At the GGA-PBEsol level, Pd2 Si1 [P-62m] shows a volume of 13.9 A^3/atom. As measured, Pd2 Si1 (P-62m) has a volume of 13.94 Å³/atom (diffraction). At the GGA-PBEsol level, Na1 S2 Tl1 [R-3m] shows a calculated minimum direct band gap of 0.951 eV. According to TPSS, wurtzite GeC [P6_3mc] (at 3 GPa) has a hole effective mass (harmonic mean over directions) of 0.464 m_e. At the GGA-PBE level, cubic ZnSe (+1.5% biaxial strain in the (001) plane) shows an average electron effective mass of 0.09 m_e. In the lab, unstrained ZnSe (F-43m) shows an electron mass of 0.16 m_e (298 K, density-of-states). At the PET-OMat-S (machine-learned potential) level, rock-salt SrSe shows a volume of 31.3 A^3/atom. When it is measured, the volume is 30.23 Å³/atom (diffraction). According to r²SCAN, C1 Mo1 Ti1 [R3m] (on the lattice of TiTaC) has a ρλ perpendicular to the c-axis of 17.04 10⁻¹⁶ Ω m² and a ρλ along the c-axis of 13.11 10⁻¹⁶ Ω m². According to SevenNet-0 (machine-learned potential), B2 YZn has a volume of 23.0 A^3/atom. Measurements on it find a volume of 22.56 Å³/atom (diffraction). At the GGA-PBE level, diamond cubic Sn (+2% uniaxial strain along [111], other dimensions held) shows a frequency of the lowest Γ-point optical mode (negative values denote imaginary frequencies) of 175.4 cm-1.